Simulation summary

ordered Zr0.2Ti0.8N [I4/m] was studied in PBE, where its density of states within about 0.2 eV of the Fermi level equals 0.434 states/eV per atom. SnSi2O6 [C222] was studied in PBE, where its volume equals 16.6 Å³/atom. The (010) face of platinum palladium silicide PtPdSi2 [Pmc2_1] (12.2 Å thick) was studied in PBEsol, where its density of states within about 0.2 eV of the Fermi level equals 0.451 states/eV per atom. A 2D slab of bismuth tellurochloride (BiTeCl) [P6_3mc] (1L nanosheet) was studied in r²SCAN+D3(BJ), where its computed band gap equals 2.15 eV. Measurements on bulk BiTeCl (polar hexagonal layered, P63mc) find a band gap of 0.7 eV (optical spectroscopy). NaLiSeS [P3m1] was studied in revPBE (remark: doubtful: the cell and its end members may not have kept one structure), where its energy of mixing from NaLiS2 and NaLiSe2 in the P3m1 structure equals 15.68 meV/atom. The (010) surface of Fe3CoNi2 [C2/m] (7.2 Å film) was studied in r²SCAN, where its work function equals 4.64 eV. The (11-20) face of α-alane (aluminum hydride) (4.5 Å thick) was studied in revPBE+D3(BJ), where its ionization energy equals 6.50 eV. the VGe2Sb (11-20) surface [R3m] (3.6 Å thick) was studied in PET-OMat-S (machine-learned potential), where its surface energy equals 0.60 J/m2. The (11-20) face of hafnium molybdenum nitride HfMoN2 [P-6m2] (5.4 Å thick) was studied in PW91, where its work function equals 3.21 eV. ordered Sn0.25Ge0.75 [Pmn2_1] was studied in PET-OMat-S (machine-learned potential), where its volume equals 26.9 Å³/atom. A substitutional gallium impurity at the silicon site (Ga_Si) (next to 5 Si and 5 W) in tantalum tungsten silicide TaW3Si8 [Fmmm] (1/16 substitution) was studied in PBE, where its substitution energy equals 0.68 eV. CoAl6 [I4/mmm] was studied in optB88-vdW, where its density of states within about 0.2 eV of the Fermi level equals 0.433 states/eV per atom. A 2D slab of rhombohedral chromium(III) chloride [R-3] (1L nanosheet) was studied in vdW-DF-cx, where its ionization energy equals 6.47 eV. CuPt-type In0.5Al0.5P was studied in HSEsol, where its computed smallest direct gap equals 2.402 eV. Experimentally, In0.5Al0.5P (alloy, F-43m) has a smallest direct gap of 2.61 eV (film, 6e+17 carriers per cm³, p-type cladding layer in laser structure, photoreflectance). Within PBEsol, the (11-20) face of tungsten mononitride (WN) [P6_3mc] (5.8 Å thick) (remark: doubtful) is found to have a density of states within about 0.2 eV of the Fermi level of 0.167 states/eV per atom. the WGeSi (100) surface [I4mm] (9.9 Å thick) was studied in WC, where its density of states within about 0.2 eV of the Fermi level equals 0.581 states/eV per atom.